First-principles data

## SiAs4Se8 (F-43m)
HSE06+D3 results
calculated bandgap energy: 1.0 eV

## Nb7P4(10-1) surface (C2/m)
r2SCAN results
surface energy σ: 2.0 J/m^2

## HfSe (P-6m2)
r2SCAN results
bulk modulus K: 136 GPa

## BeAl2SiN4(110) surface (I-42m)
r2SCAN results
remark: from the mean of two faces 1.2 eV apart
semi-local DFT electron affinity (EA): 2.60 eV
ionisation energy I at the semilocal level: 6.65 eV

## Cu3Ge (P63/mmc)
PBEsol results
E_form: 0.0 eV atom⁻¹

## stannite Cu2HgSiTe4 (I-42m)
r²SCAN+rVV10 results
calculated smallest direct band-gap energy E_g,dir: 0.34 eV
calculated E_g^SOC: 0.14 eV

## NaGeSbTe3 (P3m1)
r2SCAN results
E_form: -0.4 eV atom⁻¹

## Zn15Hf16WO48 (P1)
r2SCAN results
maximum atomic magnetic moment μ_max: 0.91 Bohr magnetons
net magnetization: 0.02 T
E(lowest non-FM order) − E(FM): 380 meV per magnetic atom

## spinel MgRh2O4 (Fd-3m)
r²SCAN+rVV10 results
V/N: 11 Å³/atom
observed: volume = 11.08 Å³/atom (diffraction)

## Cu3Au-type Mn3Ge(221) surface
r2SCAN results
surface energy σ: 1.5 J/m^2

## CdBe2Se3 (Fdd2)
a search for surface states (r²SCAN) results
remark: may differ on a face or cut of like energy
calculated extent of unoccupied surface states into the band gap: 0.10 eV
calculated extent of occupied surface states into the band gap: 0.00 eV
calculated part of the energy gap E_g taken up by surface states: 0.10 eV

## MgTi2N3(010) surface (Pnma)
RPBE results
remark: on (010), O next to Ti, H to N
RPBE dissociative adsorption energy of H2O (adjacent fragments): -0.57 eV

## Ba2Ta2O7 (Immm)
r²SCAN+rVV10 results
E_form: -3.4 eV atom⁻¹

## Cr3Rh7 (C2/m)
r2SCAN results
shear modulus: 126 GPa
modulus of elasticity: 318 GPa

## Sc4HfN5 (Immm), interstitial Fe
r2SCAN results
binding energy of an extra iron atom to the host lattice: -7.05 eV
excess volume of the cell with one added Fe atom over the pristine cell: 15.7 Å3
ΔM_tot of the cell on adding one Fe atom: 1.07 Bohr magnetons

## Fe5Ga3Sn2 (Cmcm)
r2SCAN results
lowest antisite pair formation energy: -0.20 eV

## Tc2Al (I4/mmm)
r2SCAN results
shear modulus: 133 GPa
modulus of elasticity: 338 GPa

## Sc8Ti9PtB36 (R-3m)
r2SCAN results
ρ: 4.60 g/cm3
energy relative to the most stable decomposition products: 28 meV/atom
crystal binding energy relative to isolated atoms: 6.55 eV atom⁻¹
Fermi-level density of states: 0.22 per eV per atom

## Hf2Ti2N3(201) surface (C2/m)
r2SCAN results
surface energy σ: 1.9 J/m^2

## AlSiTe (R-3m)
G0W0 from r²SCAN (with r²SCAN's spin-orbit coupling added) results
calculated spin-orbit-corrected G0W0 minimum direct gap: 2.11 eV
calculated offset of the smallest direct gap above the band gap in G0W0 with SOC: 0.37 eV

## weberite-type Na2ZnGaF7
r2SCAN results
E_form: -2.9 eV atom⁻¹

## Nb2C(01-12) surface (P-3m1)
r2SCAN results
WF: 3.6 eV

## CsVN2 (Fd-3m)
r2SCAN results
shear modulus: 50 GPa
modulus of elasticity: 132 GPa

## hcp Cu, no spin
r²SCAN+rVV10 results
E_form: 0.0 eV atom⁻¹